Calculated properties

V5Ge3 (space group I4/mcm) | r2SCAN+D3 | unit cell dimension a: 9.514 angstrom | c lattice constant: 4.785 angstrom; vs expt.: a = 9.566, c = 4.841 Å (polycrystal, powder X-ray diffraction)
chernovite-(Y) (YAsO$_{4}$) | GGA-PBEsol | unit cell dimension a: 7.056 angstrom | c lattice constant: 6.277 angstrom; vs expt.: a = 7.046, c = 6.289 Å (single crystal, single-crystal X-ray diffraction)
Ba4 Cl2 Ge3 S9 (space group P6$_{3}$) | vdW-DF2 | unit cell dimension a: 10.147 angstrom | c lattice constant: 12.362 angstrom; vs expt.: a = 9.82, c = 12.054 Å (hexagonal)
half-Heusler YPtSb | r2SCAN+rVV10 | unit cell dimension a: 6.559 angstrom; vs expt.: a = 6.538 Å (MgAgAs type)
CaAlSiN3 (space group Cc) | OFR2 | unit cell dimension a: 9.861 angstrom | lattice parameter b: 5.654 angstrom | c lattice constant: 5.040 angstrom | β: 90.14 deg
MnPS3 (space group C2/m) | PBE+U | unit cell dimension a: 6.147 angstrom | lattice parameter b: 10.645 angstrom | c lattice constant: 7.798 angstrom | β: 105.01 deg; vs expt.: a = 6.077, b = 10.55, c = 6.805 Å (monoclinic layered, powder XRD, on the paper's own axes)
Ni2 O4 Si1 (space group Fd$\bar{3}$m) | rVV10 | unit cell dimension a: 8.157 angstrom; vs expt.: a = 8.043 Å (γ (spinel), 296 K, X-ray diffraction)
IrSb3 (space group Im-3) | r2SCAN-L | unit cell dimension a: 9.360 angstrom; vs expt.: a = 9.253 Å (skutterudite, 298 K)
YbAl2 (space group Fd-3m) | BLYP | unit cell dimension a: 7.992 angstrom; vs expt.: a = 7.884 Å (powder XRD)
claudetite (As2O3) (space group P21/c) | PBE+D3 | unit cell dimension a: 4.543 angstrom | lattice parameter b: 12.858 angstrom | c lattice constant: 6.763 angstrom | β: 127.09 deg; vs expt.: a = 4.546, b = 13.001 Å (X-ray diffraction, on the paper's own axes)
Ga3 Sc5 (space group P6$_{3}$/mcm) | r²SCAN | unit cell dimension a: 8.079 angstrom | c lattice constant: 5.944 angstrom; vs expt.: a = 8.067, c = 6.036 Å (Si3Mn5 type)
monoclinic Ba$_{2}$TiO$_{4}$ | GGA-PBEsol | unit cell dimension a: 6.105 angstrom | lattice parameter b: 7.616 angstrom | c lattice constant: 11.741 angstrom | β: 117.28 deg